First-principles data

| Compound | Space group | System | Method | Remark | Result | experiment |
|---|---|---|---|---|---|---|
| ordered Ge0.9Si0.1 | Cm, #8 | Ge-site Ga (GaGe) (site 3 of 9), 1 out of 27 | LDA | - | calculated electronic gap between occupied and empty levels 0.000 eV | - |
| Li2ZnCl4 | I41/amd, #141 | Cl-site Te (TeCl), 1 out of 16 | optB88-vdW | - | calculated electronic gap between occupied and empty levels 0.000 eV | - |
| 2H-WSe2 | P63/mmc, #194 | W-site vanadium, -0.5% equibiaxial strain parallel to (0001), V doping level 25% | r²SCAN | - | calculated electronic gap between occupied and empty levels 0.000 eV | - |
| Al3BiAsSb | P3m1, #156 | Al-site Pb (PbAl) (next to 1 As and 3 Sb), 1 out of 12 | r²SCAN | doubtful: the moment doesn't fit the electron count, so bands are partly filled on this k-mesh | calculated electronic gap between occupied and empty levels 0.000 eV | - |
| In3PAsSb | P3m1, #156 | As-site S (SAs) (site 2 of 2), 16.7% S substitution | GGA-PBEsol | doubtful | calculated electronic gap between occupied and empty levels 0.000 eV | - |
| In4Ga2P3As3 | P3m1, #156 | P-site O (OP) (site 2 of 3), 1 out of 9 | GGA-PBEsol | - | calculated electronic gap between occupied and empty levels 0.000 eV | - |
| GaAl5N6 | Cm, #8 | N-site C (CN) (site 2 of 6), 1 out of 18 | GGA-PBE | doubtful | calculated electronic gap between occupied and empty levels 0.195 eV | - |
| ordered Hg0.4Zn0.6S0.4Te0.6 | Cm, #8 | Zn-site Al (AlZn) (site 1 of 3), 1 out of 9 | LDA | - | calculated electronic gap between occupied and empty levels 0.000 eV | - |
| ordered In0.5Ga0.5N | P3m1, #156 | - | GGA-PBE | - | calculated electronic gap between occupied and empty levels 0.148 eV; calculated widest DOS gap near the Fermi level EF 0.205 eV | In0.5Ga0.5N (alloy, wurtzite, P63mc): band gap 1.75 eV (film, 295 K, optical absorption) |
| ordered Sn0.5Ge0.5C | - | neutral C vacancy defect (VC) (next to 2 Ge and 1 Sn) in a sheet, 32-atom supercell | HSE06@PBE | - | calculated electronic gap between occupied and empty levels 0.957 eV | - |
| Sn2SeTe | R-3m | - | GGA-PBE | - | calculated electronic gap between occupied and empty levels 0.021 eV | - |
| Sr2GaVO6 | Fm-3m, #225 | O-site Cl (Cl_O), 1 out of 24 | HSEsol | - | calculated electronic gap between occupied and empty levels 2.263 eV; net spin magnetisation per cell 1 μ_B; largest local spin magnetic moment μ_spin 0.775 μ_B | - |